Computed values

[r2SCAN+U+rVV10] rhombohedral BiFeO3 [R3c]: B0 = 124 GPa [experiment: bulk modulus = 100 GPa (powder, synchrotron XRD in a diamond anvil cell at room temperature)]
[r2SCAN+rVV10] CuHgPCl [C2/m]: heat of formation = -0.4 eV/atom
[r2SCAN] FePd6Au [P4/mmm]: shear modulus = 56 GPa, elastic modulus = 152 GPa
[r2SCAN+U] MgFeMoO4 [Imma]: B0 = 174 GPa
[r2SCAN+DMFT at 600 K with a fixed double counting, paramagnetic] Ti3Mn3C [Fd-3m], double counting: fixed, bands: r2scan, kelvin: 600: paramagnetic DMFT band gap = 0.0 eV, mass enhancement m*/m from DFT+DMFT = 1.36, Sommerfeld coefficient γ per formula unit from DMFT = 23.6 mJ/(mol K²), maximum single-axis long-lived local moment of the paramagnetic phase from DMFT = 0.43 μB, highest DMFT-calculated instantaneous local moment along the quantization axis = 2.03 μB
[r2SCAN+U] Ni3IrO5 [Pmn21]: magnetization M = 0.0 Bohr magnetons per atom
[r2SCAN] Zr3Si [P42/n], no spin: heat of formation = -0.6 eV/atom [experiment: Zr3Si (P42/n): formation enthalpy = -52 kcal/mol (single crystal, 298.15 K)]
[r2SCAN] (211) In2SnTe surface [I-42d]: surface energy per unit area = 0.4 J/m^2
[r2SCAN] technetium mononitride [Im-3]: heat of formation = -0.1 eV/atom
[HSE06] Rb2CuPd2S4 [Cmcm]: calculated Eg^dir = 1.37 eV
[r2SCAN+U] CuVF4 [P21212] (remark: the magnetic order is undecided): maximum on-site magnetic moment = 1.88 μB, magnetization = 0.33 T, magnitude of the spin polarization at the Fermi level = 100 %
[AFQMC on the volume (with the RPA's size correction)] Ag2Th2N2TeSe [P4mm]: equilibrium volume V0 from auxiliary-field QMC = 20.77 A^3/atom, AFQMC volume correction = -1.4 %, B0 (AFQMC) = 81 GPa
[r2SCAN] Ni2Pd3 [P4/nmm]: B0 = 193 GPa
[TASK] LiTi2S3Cl3 [P-31m]: calculated energy difference ΔEg between the smallest direct and fundamental band gaps in TASK = 0.16 eV
[r2SCAN+rVV10] Y2Te2S [P-4m2]: V/N = 28 A^3/atom
[r2SCANh] Rh(NO2)3 [R-3]: calculated energy band gap = 3.2 eV
[r2SCAN] (001) NbV4CrAu2 surface [P-4m2]: surface energy per unit area = 2.2 J/m^2
[r2SCAN+rVV10] BiSnF5 [C2]: magnetization M = 0.0 Bohr magnetons per atom
[r2SCAN] Zn3InGaN4 [R3m]: mass density = 6.08 g/cc, ΔE vs. competing phases = 91 meV atom⁻¹, cohesion energy = 3.29 eV/atom, electronic density of states at the Fermi level N(EF) = 0.03 per eV per atom
[PBEsol] Tm2Te [P63/mmc]: mass density = 8.94 g/cc, ΔE vs. competing phases = 130 meV atom⁻¹, electronic density of states at the Fermi level N(EF) = 0.86 per eV per atom
[the RPA on the spins' coupling (on r2SCAN+U's orbitals)] Sr2YFe3O8 [P4/mmm]: RPA energy difference ΔE = E(AFM) − E(FM) = -252 meV per magnetic atom
[r2SCAN+U] Cu3O2 [I41/amd]: V/N = 12 A^3/atom
[r2SCAN] (010) Si3B22C4 surface [Cm]: surface energy per unit area = 3.0 J/m^2
[r2SCAN] Li5MgMn2N3S [Pc], (010) surface: surface energy per unit area = 1.1 J/m^2